{"formula": "ordered Ga0.75In0.25As", "sg": "P3m1", "lab value": "Ga0.75In0.25As (alloy, F-43m): band gap = 1.18 eV (film, strained on GaAs, optical measurement)", "xc": "r²SCAN", "calculated lowest direct bandgap [eV]": 0.342}
{"formula": "M-type TaLuO4", "case": "-1% equibiaxial strain in (001)", "xc": "WC", "calculated lowest direct bandgap [eV]": 4.017}
{"formula": "ordered GaSe0.75S0.25", "sg": "Cm", "case": "sheared by +1.5% between the [010] and [100] axes", "xc": "HSE06@PBE", "calculated lowest direct bandgap [eV]": 1.891}
{"formula": "Cd3SiS2F6", "sg": "P-3m1", "case": "in the unit cell of Hg3SiS2F6", "xc": "DFT-LDA", "calculated lowest direct bandgap [eV]": 3.157}
{"formula": "PtLi2H6", "sg": "Fm-3m", "case": "+2% [110] uniaxial strain", "xc": "vdW-DF-C09", "calculated lowest direct bandgap [eV]": 4.240}
{"formula": "Mg7S2Se2Te3", "sg": "R3m", "xc": "HSE", "calculated lowest direct bandgap [eV]": 2.339}
{"formula": "chalcopyrite InLiSe2", "lab value": "InLiSe2 (Pna21): band gap = 2.86 eV", "xc": "HSE12", "calculated lowest direct bandgap [eV]": 2.905}
{"formula": "AsS", "sg": "C2/c", "xc": "SCAN+rVV10", "calculated lowest direct bandgap [eV]": 1.993}
{"formula": "Hf2Zr2SSe7", "sg": "P3m1", "xc": "PBEsol0", "calculated lowest direct bandgap [eV]": 2.528}
{"formula": "alpha-CF4", "case": "at 3 gigapascals", "xc": "TASK", "calculated lowest direct bandgap [eV]": 13.56}
{"formula": "Ga2Te5", "sg": "Cmc21", "case": "uniaxial [100] strain of +1.6%, laterally clamped", "lab value": "Ga2Te5 (I4/m): smallest direct gap = 1.36 eV (film, optical absorption corrected for scattering)", "xc": "evGW@r²SCAN", "calculated lowest direct bandgap [eV]": 1.543}
{"formula": "Th4N2Bi2SO", "sg": "C222", "case": "under biaxial strain of +1.5% in the (100) plane, other dimensions fixed", "xc": "GGA-PBEsol", "calculated lowest direct bandgap [eV]": 0.169}